Simulation summary

Compound; Symmetry; Case; observed; Theory; Remark; Result
BaBe3O4; P-62c; -; -; an optimally tuned hybrid (PBE-based); -; "optimally tuned αSR 30.0 %; spread of the Wannier function used for tuning 1.61 Å²"
CaPd4Si2; P42/mnm; -; -; r2SCAN meta-GGA; -; magnetic moment per atom 0.00 Bohr magnetons per atom
Ba2SiTe4; P2_1/m; -; -; HSE06+D3; -; magnetic moment per atom 0.00 Bohr magnetons per atom
calcium tantalum oxynitride; Pna2_1; -; -; r2SCAN meta-GGA; -; bulk modulus K 161 GPa
BaBiSe3; P2_12_12_1; -; -; derived from a search for surface states (r2SCAN+rVV10); "may differ on a face or cut of like energy; a narrow gap among heavy atoms, without spin-orbit coupling"; semilocal Eg(surface)/Eg(bulk) 58 %
Ag3PS4; Pmn21; -; -; the study of doping limits (r2SCAN, against HSE06's band edges); -; n-type doping limit below the CBM 1.01 eV
Lu3SbO7; Cmcm; -; -; r2SCANh; -; magnetic moment per atom 0.00 Bohr magnetons per atom
Ca2NdSbO6; P2_1/c; -; -; r2SCAN meta-GGA; 4f moments left out; magnetic moment per atom 0.00 Bohr magnetons per atom
MgFeCrO4; Imma; ion: Cu, by: interstitial, directions: 1; -; r2SCAN+U (on a learned potential's structures, which DFT didn't relax again where its forces were small, with any size correction from that potential's own relaxations); -; diffusion barrier of interstitial copper along the most favourable path 0.77 eV
RuNbO4; C2/m; -; -; r2SCAN meta-GGA; -; "mass density 6.40 g cm⁻³; decomposition energy ΔEd (compound minus competing phases) 87 meV/atom; energy of cohesion 6.04 eV/atom; electronic DOS g(EF) 0.19 per eV per atom"
Ca3Ga2N4; C2/c; -; -; HSE06 hybrid DFT; -; computed band gap 3.23 eV
UZr2N3; Pnma; -; -; r2SCAN meta-GGA; -; bulk modulus K 228 GPa
BaMg2S3; C2/m; -; -; HSE06 hybrid DFT; -; computed band gap 2.91 eV
tetragonal zircon BiVO4; I41/amd; -; -; r2SCAN+rVV10; -; "shear modulus μ 37 GPa; tensile modulus 102 GPa"
BaMg4Si3; P4/mmm; (102) surface; -; r2SCAN meta-GGA; -; adsorption energy of the undissociated H2 molecule with the r²SCAN meta-GGA -0.07 eV
chalcopyrite lithium thioindate; I-42d; -; LiInS2 (Pna21): band gap = 3.56 eV (298 K); evGW0 from r2SCAN; -; evGW0 direct band gap 4.05 eV
ScTiN2(10-14) surface; R-3m; -; -; r2SCAN meta-GGA; -; DFT-r2SCAN H2O adsorption energy -0.68 eV
Ca2Cu3O5; Cmmm; (101) surface; -; r2SCAN+rVV10; may be polar; γ_surf 1.32 J/m^2
wurtzite cadmium sulfide; P6_3mc; Cu_i; -; the study of a defect (r2SCAN+rVV10, against HSE06's band edges); -; "defect formation energy (DFE) with EF at the center of the band gap, under defect-favoring growth conditions 0.67 eV; interstitial formation energy at mid-gap (elemental reference) 0.67 eV"
KGaTe2; Fdd2; -; -; r2SCAN meta-GGA; -; magnetic moment per atom 0.00 Bohr magnetons per atom
ordered Mg0.8Zn0.2O; C2/m; -; -; G0W0 from r2SCAN, before the exciton; -; computed G₀W₀ quasiparticle gap (excitonic effects neglected) 6.54 eV
Zr3GaN; Cmcm; -; -; r2SCAN+rVV10; -; volume per atom 17.0 Å^3/atom
Ti3CO3; P2_1/m; -; -; r2SCAN meta-GGA; -; "mass density 4.54 g cm⁻³; decomposition energy ΔEd (compound minus competing phases) 27 meV/atom; energy of cohesion 6.86 eV/atom; electronic DOS g(EF) 0.25 per eV per atom"
Nb4AlC2; P63/mmc; -; -; r2SCAN meta-GGA; -; "mass density 6.94 g cm⁻³; decomposition energy ΔEd (compound minus competing phases) 59 meV/atom; energy of cohesion 6.90 eV/atom; electronic DOS g(EF) 0.57 per eV per atom"
Bi6IrO12; R-3; -; -; r2SCAN meta-GGA; -; "maximum atomic magnetic moment μ_max 1.01 μB; volume magnetization μ0M 0.00 T; E(lowest non-FM order) − E(FM) -83 meV per magnetic atom"
Mn2Pt6B; Fm-3m; -; -; r2SCAN meta-GGA; the magnetic order is undecided; magnetic moment per atom 1.08 Bohr magnetons per atom
ordered Sc2Se2.5S0.5; C2/m; -; -; HSE06 hybrid DFT; -; computed band gap 0.41 eV
FeVMoO7; P-1; -; ordered moment = 4 μB (for Fe, at 4 K, by neutron diffraction); HSE06 hybrid DFT; -; "maximum atomic magnetic moment μ_max 4.05 μB; volume magnetization μ0M 0.00 T; E(lowest non-FM order) − E(FM) -4 meV per magnetic atom"
Hf2TiSi2; P4/mbm; (310) surface; -; GGA-PBEsol; -; γ_surf 2.37 J/m^2
La3Mn2Sb3O14(21-31) surface; R-3m; -; -; r2SCAN meta-GGA; may be polar; γ_surf 1.03 J/m^2
SnGe4O9; C2; Ga_Sn; -; the study of a defect in HSE06 (with r2SCAN's lattice and size correction); -; "HSE06 donor charge transition level below the conduction band minimum 2.71 eV; defect acceptor ionization energy EA − EV calculated with HSE06 2.17 eV; HSE06 depth of the defect's deepest level from the nearer band edge 2.17 eV"
CdAl4O7; C2/c; -; -; the study of doping limits (r2SCAN, against HSE06's band edges); -; "n-type doping limit below the CBM 0.09 eV; VBM-referenced Fermi energy at the hole-doping limit 1.41 eV"